Calculations on a v(Ni)⁰ center in CaPdNi₂ (R3̄m) (36-atom cell) with r²SCAN+rVV10 yield a DOS near E_F (about ±0.4 eV) of 0.690 states/eV per atom, a spin polarization ratio near the Fermi energy of -51.00 %, a net μ_spin per cell of 8.853 μB and a largest on-site spin moment of 0.630 μB. With TM, we obtain for MgCr₃VS₈ (R3m) a calculated largest E_g near the Fermi energy of 0.592 eV and a calculated energy separation between the highest filled and lowest empty states of 0.592 eV. Calculations on an O(N) center in HfN (P6₃/mmc) (1 in 16) with HSE06 hybrid DFT yield a DOS near E_F (about ±0.4 eV) of 0.151 states/eV per atom. Calculations on an Oᵢ⁰ center in Mg₁₄NbGa (P6̄m2) (32-atom cell) with TASK yield a DOS near E_F (about ±0.4 eV) of 0.344 states/eV per atom. Calculations on PbSeO₄ (P2₁/c) with HSE06 hybrid DFT yield a lattice constant a of 7.021 angstrom, a length of lattice vector b of 7.477 angstrom and a lattice constant c of 8.803 angstrom. In experiments on PbSeO4 (P21/c), b = 7.407 Å (single crystal, single-crystal X-ray diffraction, on the paper's own axes). With r2SCAN meta-GGA, we obtain for an Ag(Cd) center (site 1 of 2) in Cd₂ZnTe₃ (Cc) (1 in 12) a lattice constant a of 7.802 angstrom, a length of lattice vector b of 13.61 angstrom, a lattice constant c of 7.797 angstrom, an average of the 4 shortest interatomic distances from the doping site of 2.778 angstrom and a volumetric strain based on volume per atom of -0.728 %. With r2SCAN meta-GGA, we obtain for a Sn(Al) center in Ga₅AlAs₂Sb₄ (Pm) (1 in 4) (remark: doubtful) a substitution energy E_sub of 1.1 eV. With LDA+U, we obtain for Sr₂MgRhO₆ (R3̄) (remark: not the ground state) a DOS near E_F (about ±0.4 eV) of 0.628 states/eV per atom and a largest on-site spin moment of 0.000 μB. With DFT-LDA, we obtain for Rh2O3(II)-type In₂O₃ a calculated energy gap of 0.8 eV. As measured, In2O3 (Ia-3) has a band gap of 2.6 eV. With DFT (PBEsol), we obtain for a v(S)⁰ center in GdTlS₂ (R3̄m) (28-atom cell, from the pure elements) a formation energy E_f of 3.8 eV. Calculations on the (001) facet of Hf₂NiC (Cmcm) (5.1 Å film) with BLYP yield a DOS near E_F (about ±0.2 eV) of 0.721 states/eV per atom. Calculations on Hf₅NbPd₄Al₆ (Amm2) with PET-OMAD-S (machine-learned potential) (remark: doubtful: the cell and its end members may not have kept one structure) yield an E_mix (ref. Hf₃Pd₂Al₃ and Nb₃Pd₂Al₃, both P6̄2m) of 4.442 meV/atom.